DFT results

ordered Hg$_{0.25}$Cd$_{0.5}$Zn$_{0.25}$Te (I-4, no. 82) was studied in r2SCAN+D3(BJ), where its computed smallest direct gap equals 0.820 eV.
Within LDA, 1T-PtS$_2$ (P-3m1, no. 164) (-1.5% biaxial strain in the (10-10) plane) (remark: without LO-TO splitting) is found to have a highest zone-center phonon frequency of 347 cm-1. When PtS2 (P-3m1) is measured, the highest zone-centre phonon is 343 cm⁻¹ (film, Raman).
SnAg$_2$SeTe$_2$ (Cmc2$_1$, no. 36) was studied in LDA (remark: doubtful: it includes the strain energy of another functional's geometry), where its formation energy equals -0.06 eV/atom.
ordered ZnS$_{0.2}$Te$_{0.8}$ (R3m, no. 160) (+1.12% shear strain between [11-20] and [0001]) was studied in PET-MAD-S 1.6 (machine-learned potential) (remark: without LO-TO splitting), where its highest zone-center phonon frequency equals 305 cm-1.
Within rVV10, Hf$_3$Se$_4$Te$_2$ (P3m1, no. 156) is found to have a lowest optical phonon at the zone centre (negative if imaginary) of 17.47 cm⁻¹.
AlIn$_3$NSb$_3$ (Amm2, no. 38) was studied in PET-OMAD-S (machine-learned potential) (remark: without LO-TO splitting), where its highest zone-center phonon frequency equals 446 cm-1.
ordered Ga$_{0.8}$Al$_{0.2}$Sb (Imm2, no. 44) was studied in PET-OMAD-S (machine-learned potential), where its volume equals 28.6 Å³/atom.
Within GGA-PBEsol, TiSiC$_2$ (P-4m2, no. 115) (+0.8% uniaxial strain along [100]) (remark: without LO-TO splitting) is found to have a highest zone-center phonon frequency of 756 cm-1.
Within HSE, NiPt$_3$Zr$_4$Ge$_4$ (R3m, no. 160) is found to have a computed smallest direct gap of 1.757 eV.
CuSiO3 (Pmma) (-1.5% uniaxial strain along [010]) was studied in rVV10 (remark: not the ground state), where its volume equals 11.7 Å³/atom. Experiment gives unstrained CuSiO3 (R-3) a volume of 15.50 Å³/atom (diffraction).
Hf$_2$YN$_3$ (P-3m1, no. 164) (+2% uniaxial strain along [0001], other dimensions held) was studied in LDA, where its density of states within about 0.2 eV of the Fermi level equals 0.264 states/eV per atom.
Within WC, Ti2WIn (P4/mmm) is found to have a computed band gap of 0.00 eV.